Computed values

Pb₄Al₂AuZr₈N₄ (Pm) / PBEsol / volume 19 Å^3/atom
Rb3BO3 (R-3c) / r2SCAN / volume 20 Å^3/atom
Ti2TaPo(PO4)6 (R3) / r²SCANh / volume 14 Å^3/atom
ZnHf (R-3m) / r2SCAN / volume 18 Å^3/atom
Al4TaN5 (P3m1) / r2SCAN / volume 11 Å^3/atom
Al₂ZnNb (P4/mmm) / r2SCAN / volume 15 Å^3/atom
ZrHfSc₂CN₃ (R3m) / r2SCAN / volume 12 Å^3/atom
Sn₂In₃ScHg₂S₁₂ (C2/m) / r²SCAN+rVV10 / volume 24 Å^3/atom
V₇AuNa₂₄Cl₄₈ (C2/m) / HSE06 / volume 28 Å^3/atom
SnCdAg₂Po₄ (I-42m) / r²SCAN+rVV10 / volume 36 Å^3/atom
AuLa₂KO₅ (P4/mbm) / r2SCAN / volume 16 Å^3/atom
TaRbO₃ (Pm-3m) / HSEsol / volume 13 Å^3/atom [measured: TaRbO3 (C2/m): volume = 16.53 Å³/atom (diffraction)]